Simulation summary

compound & symmetry & system & theory & remark & result & lab value \\
\hline
ZnAl6SnN8 & Pm & - & PBE & - & lattice constant a 5.167 Å; lattice constant b 6.373 Å; lattice constant c 5.541 Å; density 4.169 g/cm³; mean distance to the nearest neighbour 1.913 Å; β of the conventional cell 90.15 ° & - \\
MgNiO$_{2}$ & R$\bar{3}$m & - & r²SCAN & - & magnetic moment 0.5 μB/atom & - \\
In3Ga3P2As4 & Pm & - & PBEsol & - & formation energy -0.2 eV/atom & - \\
InGa$_{2}$N$_{3}$ & P3m1 & +4.5% shear strain between [11-20] and [0001] & GFN1-xTB (tight binding) & - & energy relative to the unstrained cell 2.972 meV/atom; shear stress 1.487 GPa & - \\
SiO$_{2}$ & C222$_{1}$ & +3% uniaxial strain along [001] & PBEsol & - & volume 16 Å³/atom & unstrained SiO2 (C2221): volume 15.08 Å³/atom (diffraction) \\
GaSe & I4/mcm & - & TASK & - & calculated band gap 0.6 eV & GaSe (phase not stated): band gap 2.0 eV \\
Sn$_{2}$GeSi$_{2}$ & R3m & +2% biaxial strain in the (0001) plane, other dimensions held & PET-MAD-S 1.6 (machine-learned potential) & - & energy relative to the unstrained cell 8.779 meV/atom; mean in-plane stress, positive in tension 2.565 GPa & - \\
LiMg$_{2}$Ga & Fm$\bar{3}$m & - & PBE & - & formation energy -0.2 eV/atom & - \\
Sc2InN3 & C2/m & -0.8% biaxial strain in the (001) plane & LDA & - & volume 11 Å³/atom & - \\
HfZrCl$_{8}$ & P2 & +1% biaxial strain in the (001) plane & PBE+D3(BJ) & - & energy relative to the unstrained cell 0.278 meV/atom; mean in-plane stress, positive in tension 0.319 GPa & - \\
Mn$_{2}$RhNiAs$_{2}$ & Pm & - & PBE & - & volume 14 Å³/atom & - \\
MgZn$_{2}$O$_{3}$ & I$\bar{4}$m2 & - & PBEsol & - & lattice constant a 3.242 Å; lattice constant c 13.52 Å; density 4.744 g/cm³; mean distance to the nearest neighbour 1.972 Å; shortest distance from Zn to its first shell of neighbours 1.977 Å; longest distance from Zn to its first shell of neighbours 1.980 Å & - \\
W$_{2}$Mo$_{2}$S$_{5}$Se$_{3}$ & - & freestanding sheet & PBE & doubtful & ionization potential 5.4 eV & - \\
In$_{3}$GaAs$_{4}$ & R3m & +1.6% biaxial strain in the (0001) plane & PBEsol & doubtful: the gap is so narrow that the bands may be crossed or inverted & calculated smallest direct gap 0.066 eV & unstrained In0.75Ga0.25As (alloy, F-43m): band gap 0.57 eV (12 K, band-to-band photoluminescence peak) \\
SiGe & Pmna & -3% biaxial strain in the (001) plane & LDA & - & lowest optical phonon at the zone centre (negative if imaginary) 67.73 cm⁻¹ & - \\
TaSi$_{4}$C$_{5}$ & P3m1 & - & GFN1-xTB (tight binding) & - & density of states within about 0.2 eV of the Fermi level 0.356 states/eV per atom & - \\